Computed values

Calculations on orthorhombic CoIrW [Imma, #74] with PET-OMat-S (machine-learned potential) yield an atomic volume of 13.8 A^3/atom.

Calculations on Hf2Al [I4/mcm] with DFT-PBEsol yield an atomic volume of 19.8 A^3/atom.

With MACE-MPA-0+D3(BJ) (machine-learned potential), we obtain for monoclinic As3GaIn4Sb2 [Cm, #8] an atomic volume of 29.7 A^3/atom.

With SevenNet-0 (machine-learned potential), we obtain for LiTaO3 [C2/m] an atomic volume of 12.3 A^3/atom. In the lab, LiTaO3 (R3c) shows a volume of 10.57 Å³/atom (293 K, diffraction).

Calculations on InGaMgO4 [R3m] with DFT-PBEsol yield an atomic volume of 11.7 A^3/atom.

With DFT-PBEsol, we obtain for trigonal GaN2Y [P3m1, #156] an atomic volume of 14.6 A^3/atom.

Calculations on Pd4Ni2Sn2Ge [Pm] with MACE-MPA-0 (machine-learned potential) yield an atomic volume of 15.9 A^3/atom.

With rev-vdW-DF2, we obtain for orthorhombic MoNbS4 [Pmma, #51] an atomic volume of 18.8 A^3/atom.

With PET-OMat-S (machine-learned potential), we obtain for orthorhombic NiP3Si2 [Imm2, #44] an atomic volume of 17.4 A^3/atom.

With DFT-PBE, we obtain for monoclinic Ba3In2Sb4 [C2/m, #12] an atomic volume of 37.7 A^3/atom.

Calculations on tetragonal MgO [P4_2/mnm, #136] with PW91 yield an atomic volume of 12.9 A^3/atom. Experiment gives MgO (Fm-3m) a volume of 9.33 Å³/atom (diffraction).

Calculations on tetragonal NaTaO3 [P4/mbm] with DFT (LDA) yield an atomic volume of 11.5 A^3/atom. Experiment gives NaTaO3 (Pnma) a volume of 11.74 Å³/atom (diffraction).